Crystal; Space group; measured; Method; Formation energy [eV/atom]
SrAs; P-62m, #189; -; r2SCAN+rVV10; -1.29
CaGaON; Pca21; -; HSE06; -1.61
Ga3Sr2Si; P-6m2, #187; -; r2SCAN; -0.57
Mo2K3Br9; P63/m, #176; -; r2SCAN+U+rVV10; -1.36
MgTeO4; P21/c, #14; -; HSE06; -1.62
Sr2Ca2Bi2O; I4/mmm; -; r2SCAN; -1.78
monoclinic CuO; C2/c; formation enthalpy = -156.06 kJ/mol (298 K); r2SCAN+U; -0.80
Zr7Sr2O16; R-3, #148; -; HSE06; -3.54
Nb2Mg4O9; P-3c1, #165; formation enthalpy = -4424 kJ/mol (powder, DSC heat of reaction of MgO with Nb2O5); r2SCAN+rVV10; -3.05
Al5La; P6/mmm, #191; -; r2SCAN; -0.29
TiCdLi2O4; I-42m, #121; -; r2SCANh; -2.43
GaHf2N; P63/mmc, #194; -; r2SCAN; -1.24
FeNd3O6; Cmc21, #36; -; r2SCAN+U; -3.25
Mg2SnSiP4; I-4; -; r2SCAN; -0.47
1T-PtS2; -; formation enthalpy = -26.7 kcal/mol (CdI2 type, 298 K); r2SCAN+rVV10; -0.45
Cu2SBr; I-42d, #122; -; HSE06; -0.31